First-principles data

* B1 scandium nitride, +1% isotropic strain within the (001) plane: MACE-MPA-0 (machine-learned potential) mean atomic volume 11.7 Å^3/atom; vs experiment: unstrained ScN (Fm-3m): volume 10.94 Å³/atom (diffraction)
* WTa₂S₄Se₂ in P-6m2, hexagonal, -4.5% isotropic strain within the (0001) plane: rev-vdW-DF2 theoretical band gap 0.00 eV
* Mn2Co3Si in P63/mmc: PET-OMat-S (machine-learned potential) mean atomic volume 11.9 Å^3/atom
* huanzalaite (magnesium tungstate), +0.75% [100] uniaxial strain: PBE0@PBE theoretical band gap 5.85 eV; vs experiment: MgWO4 (P2/c): optical gap 4.17 eV (at an unstated temperature, by ultraviolet–visible spectroscopy, on a sample made by solid-state reaction)
* CuZnGa₂ in Cmcm, orthorhombic, -3% (010) biaxial strain, out-of-plane dimension fixed: MS0 density of states N(E) averaged over approximately E_F ± 0.2 eV 0.232 states/eV per atom
* Mn₂CoAl in F-43m, cubic: HSE06 magnetic moment 2.02 μ_B/atom; vs experiment: saturation moment per atom 0.5 μB (polycrystal, 5 K, SQUID magnetometry)
* CeY₃Rh₄P₄ in C2, monoclinic: r²SCAN theoretical band gap 0.00 eV
* TiMo4Ge3 in I4/mmm, on the lattice of TiRu4Ge3: HSE06 density of states N(E) averaged over approximately E_F ± 0.2 eV 0.604 states/eV per atom, modulus of rigidity (Hill average) 86.81 GPa, polycrystalline Young's modulus (Hill) 238.7 GPa, c11 513.0 GPa, c12 136.3 GPa, c13 297.0 GPa